Computed values

BeZn3Se2Te2 (space group Pmm2)
functional: r²SCAN
cell length a: 4.078 Å
b-axis length: 4.090 Å
c: 11.55 Å
ρ: 5.327 g/cc
average nearest-neighbour interatomic distance: 2.470 Å
shortest Te–neighbor distance in the first coordination shell: 2.461 Å

scandium monotelluride (ScTe) (space group P-6m2)
functional: r²SCAN
C13: 42.47 GPa
C33: 163.7 GPa
C44: 56.04 GPa
Poisson's ratio (Voigt–Reuss–Hill average): 0.228
longitudinal wave speed cL in a polycrystal: 4.769 km s⁻¹
S-wave velocity of the polycrystalline material: 2.832 km s⁻¹

Ca6SSe5 (space group C2/m)
functional: PET-OMat-S+D3(BJ) (machine-learned potential)
Debye characteristic temperature from elastic data: 354.4 K

LaAgAlSi2 (space group I4mm)
functional: r²SCAN
average volume per atom: 20.1 Å3/atom

Ga4N3P (space group Cm)
functional: PBEsol+D3(BJ)
remark: doubtful: it includes the strain energy of another functional's geometry
ΔEf: -0.51 eV atom⁻¹

CuGa3P2Te2 (space group P-4m2)
functional: WC
average volume per atom: 23.8 Å3/atom

CsSnF2Br (space group Cm)
functional: GGA-PBEsol
ΔEf: -2.10 eV atom⁻¹

Pt2Cd2SSe3 (space group R3m)
functional: r²SCAN
ΔEf: -0.32 eV atom⁻¹

Hf2N2S (space group Immm)
functional: HSE06+BSE
Eb^exc of the direct-exciton ground state: 0.265 eV
E_opt (first bright exciton): 2.912 eV
refractive index n at 589 nm with electron-hole interaction: 2.881

barium yttrium tantalate (Ba2YTaO6) (space group C2/m)
functional: mTASK
theoretical band gap: 5.07 eV
measured: Ba2YTaO6 (Fm-3m): band gap = 4.6 eV (powder, diffuse reflectance)

Bi4SeTe5 (space group R-3m), +0.8% axial strain in the [1-100] direction
functional: r2SCAN+rVV10
strain energy Es: 0.357 meV per atom
uniaxial stress σ (positive in tension): 0.426 GPa

CrSn2 (space group I4/mmm)
functional: optB88-vdW
remark: without LO-TO splitting
highest optical phonon frequency at Γ: 210 cm⁻¹

Y2CN2O2 (space group P63/mmc)
functional: GGA-PBEsol
average volume per atom: 13.7 Å3/atom

Mg3HgS3Se (space group Cm)
functional: DD-r2SCANH
theoretical band gap: 3.17 eV

CsZn2 (space group Imma)
functional: TASK
DOS within ~0.2 eV of EF: 0.385 states/eV per atom

InAl2BSb4 (space group P3m1)
functional: TM
theoretical band gap: 0.00 eV

TiNi2 (space group Fd-3m), +0.8% uniaxial strain along [001]
functional: WC
DOS within ~0.2 eV of EF: 1.340 states/eV per atom

CuPtNiAl3 (space group P4mm)
functional: r²SCAN
DOS within ~0.2 eV of EF: 0.277 states/eV per atom

Cu2ZnGeSe2Te2 (space group Fmm2)
functional: TM
theoretical band gap: 0.00 eV

InGaTe2S (space group Cm)
functional: r2SCAN+D3(BJ)
ρ: 5.429 g/cc
average nearest-neighbour interatomic distance: 2.538 Å
cell length a: 21.03 Å
b-axis length: 4.079 Å
c: 6.768 Å
conventional-cell β: 96.10 deg

CdMgTe2 (space group Pmm2)
functional: r²SCAN
lowest zone-center optical phonon frequency (negative if imaginary): 27.44 cm⁻¹

KYS2 (space group R-3m)
functional: r²SCAN
cell length a: 4.043 Å
c: 21.95 Å
ρ: 3.081 g/cc
average nearest-neighbour interatomic distance: 2.872 Å
shortest K–neighbor distance in the first coordination shell: 3.189 Å
distance from K to its farthest first-shell neighbor: 3.189 Å
measured: a = 4.022, c = 21.884 Å (293 K, diffraction)

Hf2CN4 (space group P-3m1)
functional: MGGAC
direction-averaged hole mass mh (harmonic mean): 1.423 m0

Ca3SSe2 (space group P-3m1), at the lattice parameters of Sr3SSe2
functional: HSE06
theoretical band gap: 3.40 eV

Pb2Fe2OS2F2 (space group I4/mmm), at 4 GPa
functional: PET-OMat-S (machine-learned potential)
average volume per atom: 16.4 Å3/atom

Ga4AsPSb2 (space group I-4), +0.5% uniaxial strain along [100]
functional: GLLB-SC
theoretical direct band gap: 0.853 eV

Mg5Se2Te3 (space group R3m)
functional: PBEsol+D3(BJ)
effective mass of electrons: 0.19 m0

LiH2I (space group P21/m)
functional: HSE06+D3
remark: doubtful; without LO-TO splitting
highest optical phonon frequency at Γ: 4309 cm⁻¹

CaCdBi (space group I4/mmm)
functional: HSE06
bulk modulus K: 41 GPa

MoSi2-type Au2Al (space group I4/mmm), -0.5% equibiaxial strain in (001)
functional: rSCAN
DOS within ~0.2 eV of EF: 0.222 states/eV per atom
avg. Fermi velocity vF: 12.30 10⁵ m/s

HfSn2O6 (space group P-31m), +2.4% uniaxial strain along [0001]
functional: N12
εs: 17.5

TiTaAl2 (space group Cmmm)
functional: r2SCAN+rVV10
remark: doubtful: it includes the strain energy of another functional's geometry
ΔEf: -0.37 eV atom⁻¹